Simulation summary

At the PBE level, the point defect Pb_Bi in BiNaTe2 (R-3m) (1 in 7) shows an energy of substitution of 0.41 eV.
According to PET-OMat-S (machine-learned potential), a neutral Ag-on-Ni antisite (next to 2 Ag and 10 Ni) in Ni7Ag (Fm-3m) (32-atom cell, Ni-rich) has a defect formation enthalpy ΔH_f of -0.42 eV.
According to r2SCAN, the point defect In_Si in ordered Sn1.5Si1.5N4 (P-6) (1 in 6) (remark: doubtful) has a calculated widest gap in the density of states around E_F of 1.583 eV.
At the r2SCAN level, a sheet of BN (P-6m2) (4 layers) (remark: doubtful) shows an ionization potential (IP) of 6.11 eV.
At the rSCAN level, PbI2 (Cmce) shows a CBM effective mass of 0.35 m0.
According to PBE, the (10-10) surface plane of wurtzite BeO (4.7 Å film) (remark: doubtful: it includes the strain energy of another functional's geometry) has an E_surf of 0.87 J m-2.
According to PBE+D3(BJ), Mg substituting for Sb in Sb2Se2Te (R-3m) (7.14% Mg) has a unit cell dimension a of 4.082 Å, a lattice parameter c of 28.64 Å, a doped-site bond distance d_avg, averaged over the 6 nearest neighbours of 2.877 Å and a relative variation of the volume per atom of -1.085 %.
At the PBEsol level, PdZr3Cu4 (Im-3m) shows a calculated E_gap of 0.00 eV.
At the optB86b-vdW level, a 2D slab of YCBr (C2/m) (1 layer) shows an E_vac − E_F of 4.69 eV.
At the r2SCAN level, ordered Sn0.375Ge0.625 (P3m1) shows a calculated occupied-unoccupied gap of 0.000 eV.
According to PBEsol, the point defect V_F (q = 0) (site 3 of 3) in SnCuF6 (P-1) (32-atom cell, from the pure elements) has a defect formation enthalpy ΔH_f of 3.10 eV.
At the HSEsol level, Te (P3_121) shows a calculated E_gap of 0.71 eV. In the lab, it shows a band gap of 0.34 eV (crystalline Te).
At the MACE-MPA-0 (machine-learned potential) level, InAlAg2O4 (P-31m) shows a Voigt–Reuss–Hill shear modulus of 52.97 GPa, an E_VRH of 140.2 GPa, an ω_max(Γ) of the simulation cell of 631.8 1/cm, an E_mix (ref. AgInO2 and AgAlO2, both P63/mmc) of 31.59 meV/atom, a ν_H of 0.323 and a longitudinal sound velocity v_l (polycrystalline) of 5.541 km/s.
According to PBE, the (001) surface plane of scheelite-type MoSrO4 (12.2 Å film) has an E_surf of 0.38 J m-2.
At the PBE+D3(BJ) level, Sb4S4BrI3 (Pm) shows a unit cell dimension a of 8.385 Å, a unit cell dimension b of 4.027 Å and a lattice parameter c of 10.02 Å.
According to HSE06+D3(BJ), the (100) surface of Sc5AlN6 (C2/m) (6.6 Å film) has a calculated lowest direct bandgap of 1.538 eV.
At the r²SCAN+D3(BJ) level, AlGa2In2P2As3 (Cm) (remark: doubtful: it includes the strain energy of another functional's geometry) shows an E_mix (ref. In4AlP2As3 and Ga4AlP2As3, both Cm) of 11.75 meV/atom.
At the r2SCAN level, the (111) surface plane of L12 MnPt3 (Pm-3m) (4.5 Å film) shows a total magnetic moment per atom of 1.30 Bohr magnetons per atom.
At the PBEsol level, HfNb2TaC3 (R3m) shows a density of states within about 0.4 eV of the Fermi energy of 0.437 states/eV per atom.
At the PBEsol level, Na substituting for K in K2TaNbO6 (Fm-3m) (1 in 8) (remark: doubtful: the cell's symmetry or starting geometry may have kept it from a lower structure) shows an energy of substitution of 0.28 eV.
At the r2SCAN level, the point defect Sn_Mo (q = 0) in SnMo6S8 Chevrel phase (30-atom cell) (remark: doubtful: the average over energy may be far from the value at the Fermi level itself, and can even change the other way) shows a density of states within about 0.4 eV of the Fermi energy of 0.295 states/eV per atom.
According to PBE, the (010) surface of GaAlB2N4 (Cm) (4.2 Å film) (remark: doubtful: it includes the strain energy of another functional's geometry) has an E_surf of 1.25 J m-2.
According to PBE, the (11-20) surface of Be3CdS2Te2 (R3m) (7.8 Å film) has an ionization potential (IP) of 5.44 eV.
According to PBE, a (110)-oriented film of BP (about 10 Å thick, with N for the outermost P) has an avg. NN distance r_NN of 1.774 Å, a vertical height h between the lowest and highest atoms of 7.039 Å and a shortest interatomic distance between a substituted site and the remainder of the film of 1.543 Å.
At the PBE level, the (110) surface plane of rocksalt HfC (Fm-3m) (6.5 Å film) shows an E_vac − E_F of 3.26 eV. When HfC (Fm-3m) is measured, the work function is 4.63 eV.
According to PBE, the (10-10) surface plane of wurtzite InP (14.4 Å film) has an ionization potential (IP) of 5.29 eV. Experiment gives InP (phase not stated) an ionisation energy of 5.69 eV (photothreshold).
According to HSE06@PBE, the (010) surface plane of ordered Ga0.2Al0.8As (Cm) (6.0 Å film) has an ionization potential (IP) of 5.74 eV.
According to r2SCAN, the (100) surface plane of ordered In0.75Ga0.25Te (I-42m) (16.4 Å film) has an ionization potential (IP) of 4.58 eV.
At the PBE level, the (11-20) surface plane of ferroelectric NbLiO3 (R3c) (5.2 Å film) shows a calculated E_gap of 3.57 eV. As measured, bulk NbLiO3 (R3c) has an optical gap of 3.78 eV.
At the PBEsol level, the point defect Hf_Nb in BiNbLi2O6 (R-3) (1 in 4) shows a unit cell dimension a of 5.230 Å, a lattice parameter c of 14.36 Å, a doped-site bond distance d_avg, averaged over the 6 nearest neighbours of 2.054 Å and a relative variation of the volume per atom of 1.080 %.
At the PBEsol+D3 level, the (100) surface of Ga2PAs (P-4m2) (9.8 Å film) shows a conduction band minimum below the vacuum level of 4.20 eV.
At the PBEsol level, the point defect C_N (next to 2 Hf and 4 Ti) in ordered Hf0.5Ti0.5N (P4/mmm) (1 in 16) shows an energy of substitution of 1.67 eV.